Ta-Mn-Fe-Sn compound TaMnFeSn (space group F-43m)
functional: HISS
volume: 14 Å³ per atom

Hf-V-Co compound Hf2V3Co (space group R-3m), uniaxial strain ε = -2% along [11-20]
functional: HSE
volume: 15 Å³ per atom

lanthanum yttriate (LaYO3) (space group Imma)
functional: GGA-PBEsol
bulk modulus: 136 GPa

beta-V2O5 (space group P21/m), -1.2% uniaxial strain along [100]
functional: LDA
energy relative to the unstrained cell: 1.119 meV/atom
uniaxial stress, positive in tension: -2.504 GPa

HgPbS2 (space group P-4m2), at 2 GPa
functional: PBE0+SOC
volume: 29 Å³ per atom

Ag2CuIn (space group Pmmm)
functional: GGA-PBEsol
density of states within about 0.2 eV of the Fermi level: 0.287 states/eV per atom
mean Fermi velocity: 11.54 10⁵ m/s
shear modulus (Hill average): 28.95 GPa
Young's modulus (Hill average): 79.97 GPa
Drude plasma energy (mean over directions): 8.428 eV
resistivity times mean free path, ρλ (mean over directions): 8.882 10⁻¹⁶ Ω m²

ruthenium diselenide (RuSe2) (space group C2/m), +1.2% shear deformation between [001] and [010]
functional: HSE06+D3(BJ)
energy relative to the unstrained cell: 0.689 meV/atom
shear stress: 1.010 GPa

niobium rhenium molybdenum selenide NbReMo2Se8 (space group Pmm2)
functional: r2SCAN+D3(BJ)
density of states within about 0.4 eV of the Fermi level: 0.397 states/eV per atom

Hf-Ti-V-Mn compound HfTi2V6Mn3 (space group Immm), under biaxial strain of -1.2% in the (001) plane
functional: r2SCAN+rVV10+SOC
theoretical band gap: 0.0 eV

CuNiGe3O8 (space group Cm)
functional: HSE
formation energy: -1.5 eV per atom

MgNi2Al (space group P63/mmc)
functional: MS-B86bl
theoretical band gap: 0.0 eV

PdPbF6 (space group R-3m)
functional: PET-MAD-S 1.6 (machine-learned potential)
bulk modulus: 66 GPa

Ti3Ir2NiInAl2 (space group Amm2)
functional: GGA-PBEsol
volume: 15 Å³ per atom

In (space group I4/mmm), +3% biaxial strain in the (100) plane
functional: GGA-PBEsol
electron-phonon coupling constant λ: 1.176
electrons' mean free path at 300 K: 7.237 nm
experiment: unstrained In (fct, I4/mmm): electron–phonon coupling constant = 0.834 (tunnelling spectroscopy)

hexagonal magnesium diboride
functional: GGA-PBEsol
density of states within about 0.2 eV of the Fermi level: 0.233 states/eV per atom
mean Fermi velocity: 8.424 10⁵ m/s
Drude plasma energy (mean over directions): 7.115 eV
Drude plasma energy (in the basal plane): 7.266 eV
Drude plasma energy (along c): 6.804 eV
resistivity times mean free path, ρλ (mean over directions): 8.967 10⁻¹⁶ Ω m²
experiment: plasma energy = 6.3 eV (in the basal plane, 295 K, ellipsometry and reflectivity), plasma energy = 6.3 eV (roughly, along c, from the spectral weight below 1.7 eV, at room temperature, by ellipsometry and reflectivity, on a single crystal)

cinnabar (mercury(II) sulfide), under biaxial strain of -0.8% in the (11-20) plane
functional: PBEsol+D3
remark: without LO-TO splitting
highest zone-center phonon frequency: 315 cm⁻¹
experiment: unstrained HgS (P3121): highest zone-centre phonon = 342 cm⁻¹ (Raman and infrared spectroscopy)

Zn3S2Te (space group I-4m2)
functional: LDA
remark: without LO-TO splitting
highest zone-center phonon frequency: 331 cm⁻¹

MgAl2F8 (space group C2/m)
functional: PET-MAD-S 1.6+D3(BJ) (machine-learned potential)
highest zone-centre vibration of the computed cell: 847.8 cm⁻¹

Ni-Pt-Ag-Bi compound Ni2PtAg3Bi6 (space group R-3), under biaxial strain of -0.5% in the (0001) plane
functional: r²SCAN
volume: 23 Å³ per atom

lead diselenide (PbSe2) (space group I4/mcm)
functional: LDA
formation energy: -0.4 eV per atom

1T-hafnium(IV) selenide, +3.6% shear deformation between [1-100] and [11-20]
functional: PET-MAD-S 1.6+D3(BJ) (machine-learned potential)
energy relative to the unstrained cell: 4.820 meV/atom
shear stress: 1.697 GPa

HfTi2S6 (space group P-31m)
functional: r2SCAN+D3(BJ)
remark: without LO-TO splitting
highest zone-center phonon frequency: 358 cm⁻¹

La-Ag-Ga compound LaAg2Ga2 (space group I4/mmm)
functional: GGA-PBEsol
density of states within about 0.2 eV of the Fermi level: 0.563 states/eV per atom
shear modulus (Hill average): 33.44 GPa
Young's modulus (Hill average): 89.02 GPa
elastic constant C11: 137.9 GPa
elastic constant C12: 44.70 GPa
elastic constant C13: 77.10 GPa

wurtzite aluminium nitride, under biaxial strain of -1.2% in the (10-10) plane
functional: GGA-PBEsol
lowest optical phonon at the zone centre (negative if imaginary): 234.8 cm⁻¹
mean lattice thermal conductivity at 300 K: 338.7 W/(m K)
lattice thermal conductivity across the c axis at 300 K: 346.8 W/(m K)
lattice thermal conductivity along the c axis at 300 K: 322.7 W/(m K)
mean lattice thermal conductivity at 300 K with a single isotope of each element: 339.1 W/(m K)
experiment: unstrained AlN (P63mc): thermal conductivity = 180 W/(m K) (ceramic, sintered), thermal conductivity = 170 W/(m K) (packaging material); unstrained AlN (wurtzite, P63mc): thermal conductivity = 180 W/(m K) (ceramic)

C15 TaV2
functional: PET-OMat-S (machine-learned potential)
formation energy: -0.1 eV per atom

aluminum vanadium chloride AlVCl6 (space group R-3)
functional: HSE
theoretical band gap: 2.6 eV

Sr-Ag-Pt-Sn compound SrAgPt2Sn (space group I-4m2)
functional: LDA
density of states within about 0.2 eV of the Fermi level: 0.435 states/eV per atom

scandium gold oxide ScAuO2 (space group R-3m), under biaxial strain of +2% in the (0001) plane
functional: r²SCAN
strain normal to the (0001) plane: -1.163 %

β-zinc molybdenum oxide, under biaxial strain of -1.5% in the (100) plane
functional: HSE
volume: 11 Å³ per atom
experiment: unstrained ZnMoO4 (P-1): volume = 14.27 Å³/atom (diffraction)

sodium thorium phosphide Na2ThP2 (space group P-3m1), uniaxial strain ε = +1.5% along [0001]
functional: GGA-PBEsol
remark: without LO-TO splitting
highest zone-center phonon frequency: 259 cm⁻¹

tantalum hafnium carbide TaHfC2 (space group R3m)
functional: GGA-PBEsol
resistivity times mean free path, ρλ (mean over directions): 12.57 10⁻¹⁶ Ω m²
resistivity times mean free path, ρλ (in the basal plane): 9.874 10⁻¹⁶ Ω m²
resistivity times mean free path, ρλ (along c): 27.65 10⁻¹⁶ Ω m²
Poisson's ratio (Hill average): 0.257
longitudinal speed of sound in a polycrystal: 6.039 km/s
transverse speed of sound in a polycrystal: 3.456 km/s

BVO4 (space group I-4)
functional: HSEsol
volume: 14 Å³ per atom